DFT results

1. thortveitite-type indium disilicate, biaxially strained by -3% in the (100) plane: DFT-LDA a 6.713 angstrom, lattice parameter b 8.303 angstrom, cell length c 4.563 angstrom, ρ 5.294 g/cm^3, nearest-neighbor distance averaged over all atoms 1.706 angstrom, minimum distance from In to its nearest neighbors 2.083 angstrom; vs measured: In2Si2O7 (C2/m): a = 6.626, b = 8.604, c = 4.707 Å (single crystal, 300 K, single-crystal X-ray diffraction, on the paper's own axes); unstrained In2Si2O7 (C2/m): density = 5112 kg/m³
2. HfSiC2 (P63mc): DFT (PBE) average electron effective mass 0.33 mₑ
3. TiNiSi2 (titanium nickel silicide) (P4/mmm, No. 123): DFT (PBEsol) mean atomic volume 12 A^3/atom
4. CdZn7S8 (P3m1), +3.6% shear strain between [0001] and [1-100]: r2SCAN meta-GGA computed energy band gap 2.1 eV
5. ReO3-type aluminum fluoride, biaxially strained by -3% in the (001) plane: DFT-LDA average electron effective mass 0.57 mₑ
6. Nb-W compound NbW (Cmmm, No. 65): SevenNet-0 (machine-learned potential) mean atomic volume 17 A^3/atom
7. InYGeSiO7 (P1, No. 1), biaxially strained by +2% in the (001) plane: HSE06@PBE computed Eg^dir 4.666 eV
8. SrPbTi2S6 (P4/mmm): DFT (PBEsol) a 4.706 angstrom, cell length c 9.425 angstrom, ρ 4.638 g/cm^3, nearest-neighbor distance averaged over all atoms 2.547 angstrom
9. rock-salt InSe (Fm-3m): r2SCAN+D3(BJ)-ATM+SOC mean atomic volume 25 A^3/atom
10. IrCo2PdSi8 (P4/mmm): MACE-MPA-0 (machine-learned potential) lowest zone-center optical phonon frequency (negative if imaginary) 67.40 cm^-1
11. InAlSb2 (indium aluminum antimonide) (P-4m2, No. 115), +2% biaxial strain in (110), no Poisson relaxation: DFT (PBE) computed energy band gap 0.2 eV
12. LaSiGeTaO8 (I-4m2, No. 119), biaxially strained by -0.75% in the (100) plane: HSE06@PBE computed energy band gap 5.0 eV
13. Cd3Y2In3 (P-6m2): DFT (PBE) DOS within ~0.2 eV of EF 0.552 states/eV per atom
14. Zn2GaAl3O8 (zinc gallium aluminum oxide) (Cm, No. 8), biaxially strained by -1.5% in the (010) plane: MACE-MPA-0 (machine-learned potential) mean atomic volume 10 A^3/atom
15. Pt2Ge (platinum germanide) (P63/mmc, No. 194), 15 GPa: DFT-LDA DOS within ~0.2 eV of EF 0.646 states/eV per atom
16. α-quartz SiO2 (P3221): DFT-LDA (remark: doubtful: it includes the strain energy of another functional's geometry) E_f -3.0 eV per atom; vs measured: formation enthalpy = -910.9 kJ/mol, or -3.147 eV/atom (low quartz (α-quartz), 298 K)
17. Ga3AlP3As (Cm), +3% biaxial strain in the (001) plane, other dimensions held: r2SCAN meta-GGA average electron effective mass 0.11 mₑ
18. Ag12Sn3Sb (silver tin antimonide) (Pmm2, No. 25), ε_[100] = +1.5%, uniaxial: PW91 DOS within ~0.4 eV of EF 0.258 states/eV per atom
19. GeSi2O6 (C222), -2% biaxial strain in the (100) plane: DFT-LDA average electron effective mass 0.71 mₑ
20. CdHg2S3 (cadmium mercury sulfide) (P3m1, No. 156): Stillinger-Weber (force field) stiffness matrix element C44 26.37 GPa, Poisson's ratio (Hill) 0.306, polycrystalline longitudinal sound velocity 3.949 km s⁻¹, vt (polycrystal) 2.087 km s⁻¹, Debye temperature derived from elastic moduli 237.4 K
21. Y2TaNbO8 (yttrium tantalum niobium oxide) (Immm, No. 71), 20 GPa: HSE06@PBE computed Eg^dir 4.633 eV
22. Sr3BPO3 (P63/mmc, No. 194): DFT (PBE) computed Eg^dir 2.209 eV
23. Nb4Hf3C3N4 (Cm, No. 8), ε_[010] = -1%, uniaxial: r2SCAN meta-GGA maximum distance from N to its first-shell neighbors 2.347 angstrom, avg. transverse strain εT 0.232 %
24. AlGa2BN4 (Pm): DFT (PBE) hole effective mass (harmonic mean over directions) 0.582 mₑ
25. AgZnH2 (silver zinc hydride) (P4/mmm, No. 123): r2SCAN meta-GGA mean atomic volume 12 A^3/atom
26. Pb2HfZrO6 (Pmm2), on the lattice of Pb2HfTiO6: DFT (PBEsol) computed energy band gap 2.1 eV
27. BiVTe4 (bismuth vanadium telluride) (P2/m, No. 10), -3.6% biaxial strain in (001), no Poisson relaxation: DFT (PBEsol) magnetization M 0.1 μB per atom
28. Ti-Mo compound TiMo (Cmmm, No. 65), ε_[010] = +1%, uniaxial: DFT-LDA mean atomic volume 15 A^3/atom
29. ScCo4Si (P-6m2): DFT (PBE) ρ 6.588 g/cm^3, nearest-neighbor distance averaged over all atoms 2.431 angstrom, a 4.883 angstrom, cell length c 3.768 angstrom, average Sc-site bond length (18 nearest neighbors) 2.996 angstrom
30. YSc2AlN4 (I4/mmm), +2% uniaxial strain along [100]: PET-OMat-S (machine-learned potential) strain energy 3.744 meV per atom, longitudinal stress in uniaxial tension (+) or compression (−) 4.915 GPa
31. SnGeSi4N8 (Pm, No. 6), ε_[001] = +3%, uniaxial: DFT (PBEsol) computed energy band gap 2.6 eV
32. Ag3NaS2 (Ibam): mBJ computed Eg^dir 2.250 eV